Simulation summary

At the revPBE level, Ti₄Si₃Ge [P2/m, No. 10] (+2.4% (001) biaxial strain) shows an average volume per atom of 16 Å³/atom.
According to PET-OMAD-S (machine-learned potential), TiWGe [P-62m] (at 3 GPa) has an average volume per atom of 15 Å³/atom.
At the MACE-MPA-0 (machine-learned potential) level, MgSiSb2 [R3m] shows an average volume per atom of 32 Å³/atom.
According to GGA-PBE, K₅NCl₂ [P4/mmm, No. 123] has an average volume per atom of 32 Å³/atom.
According to r²SCAN, Sr2ZrSnO6 [I4/m] has an average volume per atom of 14 Å³/atom.
According to rigid-ion Morse (force field), MgGeO₃ [C2/m, No. 12] (+0.75% strain applied along the [100] axis) has an average volume per atom of 11 Å³/atom. In experiments on unstrained MgGeO3 (C2/c), the volume is 10.88 Å³/atom (293 K, diffraction).
According to GGA-PBE, TiGeO₄ [Cmmm, No. 65] (+1.6% (001) biaxial strain) has an average volume per atom of 10 Å³/atom.
At the PET-OMat-S (machine-learned potential) level, CaMgH₄ [P2₁/m, No. 11] shows an average volume per atom of 11 Å³/atom.
At the GGA-PBE level, Sr₃Hg₃As₂P [P-6, No. 174] shows an average volume per atom of 27 Å³/atom.
According to PET-MAD-S 1.6+D3(BJ) (machine-learned potential), In₂PAs [P3m1, No. 156] (ordered P3m1 structure with 33% unlike-atom pairs) has an average volume per atom of 27 Å³/atom.
According to GGA-PBE, MnCu₇Sb₄ [Amm2, No. 38] (-1% strain applied along the [001] axis) has an average volume per atom of 17 Å³/atom.
At the PET-OMAD-S (machine-learned potential) level, In₂AsSb [P3m1, No. 156] (at 4.5 GPa) shows an average volume per atom of 29 Å³/atom.
At the PW91 level, SnGeTe₂ [Cm, No. 8] shows an average volume per atom of 30 Å³/atom.
At the MACE-MPA-0 (machine-learned potential) level, Ga₃ScO₆ [R3, No. 146] shows an average volume per atom of 10 Å³/atom.
According to GGA-PBE, Ga₂AsBi [P3m1, No. 156] (+1% strain applied along the [1-100] axis) has an average volume per atom of 29 Å³/atom.
According to MEAM (force field), Fe₂CoNi₅ [Pmmm, No. 47] (-1.6% (100) biaxial strain) has an average volume per atom of 11 Å³/atom.
At the GGA-PBE level, B2 VMn shows an average volume per atom of 12 Å³/atom. Experimentally, it has a volume of 12.19 Å³/atom (diffraction).
According to PBE+U, MnGe₂Cr₂O₆ [Pnnm, No. 58] has an average volume per atom of 13 Å³/atom.
At the PBE+U level, Y3Mn2Bi3O14 [R-3m] shows an average volume per atom of 14 Å³/atom.
According to SevenNet-l3i5 (machine-learned potential), In₅P₄As [Imm2, No. 44] (-3% strain applied along the [010] axis) has an average volume per atom of 27 Å³/atom.
According to PBE+D3(BJ), WVS₄ [P-6m2, No. 187] has an average volume per atom of 17 Å³/atom.
According to LDA, Sr₂HfSnO₆ [P4/mmm, No. 123] (at 6 GPa) has an average volume per atom of 13 Å³/atom.
At the PET-OMat-S (machine-learned potential) level, SnSi₄Ge₅ [R3m, No. 160] (-1% (10-10) biaxial strain) shows an average volume per atom of 23 Å³/atom.
At the GGA-PBE level, CoNiSi₄ [P4/mmm, No. 123] (+1.5% (001) biaxial strain) shows an average volume per atom of 13 Å³/atom.
According to GGA-PBEsol, InAl2P2As [I-4m2] has an average volume per atom of 23 Å³/atom.
At the GGA-PBEsol level, GeBiSbTe4 [I-4m2] shows an average volume per atom of 31 Å³/atom.
According to GGA-PBEsol, BaSrZrNbO₆ [F-43m, No. 216] (-0.8% (110) biaxial strain) has an average volume per atom of 14 Å³/atom.
According to LDA, RbZn₄As₃ [P4/mmm, No. 123] has an average volume per atom of 21 Å³/atom. In experiments on RbZn4As3 (P4/mmm), the volume is 22.52 Å³/atom (200 K, diffraction).
At the MACE-MPA-0 (machine-learned potential) level, SrCaHfRuO₆ [I-4, No. 82] shows an average volume per atom of 13 Å³/atom.
According to LDA, VNb₂GeSi₅ [I4mm, No. 107] (at 6 GPa) has an average volume per atom of 14 Å³/atom.
According to GGA-PBEsol, Pb2SiSe4 [P21/c] has an average volume per atom of 28 Å³/atom. As measured, it has a volume of 27.97 Å³/atom (diffraction).
According to PBE+D3, zinc-blende CdS has an average volume per atom of 25 Å³/atom. When CdS (F-43m) is measured, the volume is 24.81 Å³/atom (diffraction).